Within DFT (r2SCAN), Nb3Ta4 (I4/mmm) is found to have an elastic stiffness coefficient c33 of 265.3 GPa, an elastic stiffness coefficient c44 of 48.23 GPa, a Poisson's ratio (Hill) of 0.378, a polycrystalline longitudinal sound velocity of 4.430 km s⁻¹, a polycrystalline transverse sound velocity of 1.962 km s⁻¹ and an elastic-constant Debye temperature TD of 251.4 K. CuRbS (I4/mmm) (initial structure: I-4m2) was studied in LDA+U, where its ΔE (vs. I4/mmm phase) equals 0.00 meV/atom. Cu4ScMg (F-43m) (uniaxial ε_[111] = +2%, ε⊥ = 0) was studied in DFT (PBEsol), where its frequency of the lowest Γ-point optical mode (negative values denote imaginary frequencies) equals 114.0 1/cm. Within DFT (PBEsol), LaMgPtGe2 (I-4m2) is found to have an elastic stiffness coefficient c33 of 172.1 GPa, an elastic stiffness coefficient c44 of 67.96 GPa, an intraband plasma frequency ωp (isotropic average) of 3.697 eV, a ħω_p,ab of 3.899 eV, an unscreened plasma frequency along c of 3.256 eV and a ρ0λ averaged over transport directions of 23.57 10⁻¹⁶ Ω m². HgNb3 (Pm-3n) was studied in rMS-RPBEl, where its volume equals 18.2 Å³/atom. CaRaBaSO6 (F-43m) was studied in vdW-DF2 (remark: doubtful), where its mh* (harmonic average over directions) equals 2.218 m_e. Within rVV10, HfSeH2 (R-3m) (-2% biaxial strain in the (0001) plane) is found to have a frequency of the lowest Γ-point optical mode (negative values denote imaginary frequencies) of 45.31 1/cm. Within DFT (r2SCAN), MgLa3Y2 (P4/mmm) (remark: doubtful: it relaxed to a cell whose proportions differ from the given one's by over 8%) is found to have an elastic stiffness coefficient c33 of 36.93 GPa, an elastic stiffness coefficient c44 of 27.66 GPa, an intraband plasma frequency ωp (isotropic average) of 3.148 eV, a ħω_p,ab of 3.574 eV, an unscreened plasma frequency along c of 2.044 eV and a ρ0λ averaged over transport directions of 15.61 10⁻¹⁶ Ω m². Au3LiNa2C6 (R32) was studied in BLYP, where its me* equals 0.36 m_e. Within DFT (r2SCAN), Cd4ScZr3 (I4mm) is found to have an enthalpy of formation of -0.17 eV per atom. Within hybrid DFT (HSE06), Cd2Mg2S3Se (R3m) is found to have a volume of 24.9 Å³/atom. CuAgGa4As2Te4 (C222) was studied in DFT (PBEsol), where its Hill shear modulus equals 24.76 GPa, its Hill-averaged Young's modulus equals 64.85 GPa, its highest Γ-point phonon frequency of the simulation cell equals 243.0 1/cm, its mixing energy relative to CuGa2AsTe2 and AgGa2AsTe2 in the I-4m2 structure equals 4.939 meV/atom, its Poisson's ratio (Hill) equals 0.310 and its polycrystalline longitudinal sound velocity equals 3.925 km s⁻¹. Within DFT (PBEsol), BiCd4 (P-3m1) is found to have a theoretical electronic band gap of 0.00 eV. Within r2SCAN+D3(BJ), HfSn2S6 (R-3) (at 0.5 GPa) (remark: without LO-TO splitting) is found to have a highest phonon wavenumber at q = 0 (without LO–TO splitting) of 333 1/cm. Fe3Se4 (Fd-3m) was studied in DFT (PBEsol) (remark: not the ground state), where its theoretical electronic band gap equals 0.00 eV. When Fe3Se4 (C2/m) is measured, the band gap is 0 eV (metallic, no gap). NiCo3Si8 (Pm-3m) (biaxial ε∥ = +3%, (110) plane) was studied in HISS, where its volume equals 12.6 Å³/atom. Within hybrid DFT (HSE06), ordered In0.25Ga0.75P (P3m1) is found to have an enthalpy of formation of -0.44 eV per atom. Within SevenNet-0 (machine-learned potential), SrN3Cl (P21/m) is found to have an enthalpy of formation of -0.95 eV per atom. epsilon-CoSi was studied in vdW-DF2, where its volume equals 11.5 Å³/atom. Ag3As11 (Cm) (biaxial ε∥ = +1%, (001) plane) was studied in MACE-MPA-0 (machine-learned potential) (remark: doubtful: a label or description may not fit the structure that was computed), where its direction-averaged in-plane stress σip (positive for tension) equals 0.538 GPa. PtCd5 (Cmmm) (on the lattice of PtAu5) was studied in SevenNet-l3i5 (machine-learned potential), where its frequency of the lowest Γ-point optical mode (negative values denote imaginary frequencies) equals 83.82 1/cm. Within hybrid DFT (HSE06), ZnCd2MgTe4 (Cm) is found to have a volume of 33.3 Å³/atom. AgCdYCa (F-43m) was studied in OFR2, where its density of states N(E) averaged over approximately EF ± 0.2 eV equals 0.717 states/eV per atom and its ⟨vF⟩ equals 4.967 10⁵ m/s. Within hybrid DFT (HSE06), VNO (I41md) is found to have a theoretical direct gap Eg,dir of 1.566 eV and a mh* (harmonic average over directions) of 0.464 m_e.